{"compound": "ScMnFe3Co", "space_group": "R3m", "method": "MACE-MPA-0 (machine-learned potential)", "ΔH_f [eV per atom]": -0.1}
{"compound": "GaNaPH", "space_group": "P3m1", "method": "PBEsol", "ΔH_f [eV per atom]": -0.4}
{"compound": "ruthenium palladium phosphide RuPdP", "space_group": "F-43m", "method": "PBEsol", "ΔH_f [eV per atom]": -0.5}
{"compound": "TiZrTaS6", "space_group": "P3m1", "method": "RPA@r2SCAN", "remark": "doubtful: it includes the strain energy of another functional's geometry", "ΔH_f [eV per atom]": -1.5}
{"compound": "strontium gallium tin germanide Sr3Ga2SnGe", "space_group": "Imm2", "method": "HSE06", "ΔH_f [eV per atom]": -0.6}
{"compound": "ordered HgAs1.25P0.75", "space_group": "P1", "method": "PET-OMat-S (machine-learned potential)", "ΔH_f [eV per atom]": 0.1}
{"compound": "SrSiN2", "space_group": "Cmce", "method": "PBEsol", "ΔH_f [eV per atom]": -1.3}
{"compound": "lithium cobalt gallium oxide LiCo2GaO4", "space_group": "I-42m", "method": "WC", "remark": "doubtful: it includes the strain energy of another functional's geometry", "ΔH_f [eV per atom]": -1.3}
{"compound": "Zr4AgGa intermetallic", "space_group": "I422", "method": "r2SCAN", "ΔH_f [eV per atom]": -0.2}
{"compound": "Zr2Cu3In2 intermetallic", "space_group": "R-3m", "method": "r2SCAN", "ΔH_f [eV per atom]": -0.1}
{"compound": "molybdenum aluminum germanide Mo6AlGe", "space_group": "Pm-3", "method": "HSE06", "ΔH_f [eV per atom]": -0.2}
{"compound": "Ni2P", "space_group": "Fm-3m", "method": "PBEsol", "ΔH_f [eV per atom]": -0.6, "observed": "Ni2P (P-62m): formation enthalpy = -44 kcal/mol (298 K)"}
{"compound": "FeKO6Cl", "space_group": "P312", "method": "PBEsol", "ΔH_f [eV per atom]": -0.6}
{"compound": "Ca2Rh3Li intermetallic", "space_group": "R-3m", "method": "PBEsol", "ΔH_f [eV per atom]": -0.3}
{"compound": "ordered GaSe0.5S0.5", "space_group": "C2/m", "method": "r2SCAN+D3(BJ)", "ΔH_f [eV per atom]": -0.7}
{"compound": "YPt2Ag3 intermetallic", "space_group": "Imm2", "method": "MACE-MPA-0 (machine-learned potential)", "ΔH_f [eV per atom]": -0.5}
{"compound": "barium indium gallium oxide Ba6InGaO10", "space_group": "I-42m", "method": "PBEsol", "ΔH_f [eV per atom]": -2.3}
{"compound": "SnSb2Te4", "space_group": "R-3m", "method": "r2SCAN+rVV10", "ΔH_f [eV per atom]": -0.2, "observed": "formation enthalpy = -143.6 kJ/mol (powder, 298 K, EMF of concentration cells)"}
{"compound": "titanium aluminum silicide TiAlSi", "space_group": "Cmcm", "method": "r2SCAN", "ΔH_f [eV per atom]": -0.5}
{"compound": "Ba4AsTe2I", "space_group": "I4/mmm", "method": "TPSS", "remark": "doubtful: it includes the strain energy of another functional's geometry", "ΔH_f [eV per atom]": -1.7}
{"compound": "ScZn2In intermetallic", "space_group": "P4/mmm", "method": "PET-OMat-S (machine-learned potential)", "ΔH_f [eV per atom]": -0.3}
{"compound": "Ga2BSb3", "space_group": "Imm2", "method": "HSE06", "ΔH_f [eV per atom]": 0.0}
{"compound": "Ca2Ga2O5", "space_group": "Ima2", "method": "MACE-MPA-0+D3(BJ) (machine-learned potential)", "ΔH_f [eV per atom]": -2.6}
{"compound": "ordered Mg0.75Cd0.25Se", "space_group": "R-3m", "method": "PET-OMAD-S (machine-learned potential)", "ΔH_f [eV per atom]": -1.1}
{"compound": "Ca2Mg3Au intermetallic", "space_group": "R-3m", "method": "r2SCAN+SOC", "remark": "doubtful: it includes the strain energy of another functional's geometry", "ΔH_f [eV per atom]": -0.3}
{"compound": "TiSiO4", "space_group": "C2221", "method": "r2SCAN", "ΔH_f [eV per atom]": -3.1}
{"compound": "tantalum titanium nitride TaTiN2", "space_group": "Pmma", "method": "mBEEF", "remark": "doubtful: it includes the strain energy of another functional's geometry", "ΔH_f [eV per atom]": -1.2}
{"compound": "ZnMgSi2P4", "space_group": "I-4", "method": "r2SCAN", "ΔH_f [eV per atom]": -0.4}
{"compound": "Ga3BNSb3", "space_group": "Amm2", "method": "vdW-DF2", "ΔH_f [eV per atom]": 0.2}
{"compound": "MgLaPdAg intermetallic", "space_group": "R3m", "method": "LDA", "ΔH_f [eV per atom]": -0.5}
{"compound": "tantalum vanadium carbide TaV2C2", "space_group": "R-3m", "method": "r2SCAN+SOC", "ΔH_f [eV per atom]": -0.6}
{"compound": "Li4RbCsAsP", "space_group": "Pmm2", "method": "HSE06", "ΔH_f [eV per atom]": -0.6}